SnGeIn₄Te₈, 2D sheet | DFT-PBEsol (remark: doubtful: it includes the strain energy of another functional's geometry) | E_form: -0.19 eV/atom
ordered ZnS₀.₅Te₀.₅ in R3m | Stillinger-Weber (force field) (remark: without LO-TO splitting) | highest-frequency Γ mode without LO–TO splitting: 419 cm⁻¹
NbIn₇ in Im3̄m | MACE-MPA-0 (machine-learned potential) | lowest Γ-point phonon frequency excluding acoustic modes (imaginary reported as negative): -43.88 cm⁻¹
NbV₂Pd₅Ni₄ in Pmmn | DFT-PBE | volume per atom: 13.6 Å^3/atom
Li₂SO₃ in Cc | MACE-MPA-0 (machine-learned potential) | volume per atom: 11.2 Å^3/atom
LaIn3B4O12 in R32 | DFT-HSE06 | calculated smallest valence-to-conduction band gap at the same k-point: 5.300 eV
α-cristobalite germania in P4₁2₁2, (001) biaxial strain, ε = -1% | DFT-PBE | strain perpendicular to the (001) plane: 0.530 %
MgHfOs₂C₄ in P4mm | PET-OMat-S (machine-learned potential) | arithmetic mean of the Voigt and Reuss shear moduli: 52.20 GPa | VRH Young's modulus: 144.8 GPa | elastic stiffness c11: 286.7 GPa | elastic stiffness c12: 154.2 GPa | elastic stiffness c13: 182.9 GPa | elastic stiffness c33: 302.8 GPa
yttrium oxytungstate in Cmce | DFT-r2SCAN | volume per atom: 13.0 Å^3/atom [observed: Y2WO6 (P212121): volume 13.01 Å³/atom (diffraction)]
PdCrO2 in C2/m, +3% uniaxial strain along [010], other dimensions held | DFT-r2SCAN | net magnetic moment μ: 0.00 Bohr magnetons per atom
3C-silicon carbide, pressurized to 4 GPa | B3PW91 | calculated band gap: 2.79 eV [observed: SiC (3C, F-43m) at ambient pressure: band gap 2.2 eV (bulk)]
bismuth monoselenide in P2₁/c | r2SCAN+D3(BJ) | near-Fermi-level density of states (DOS, window half-width ≈ 0.2 eV): 0.334 states/eV per atom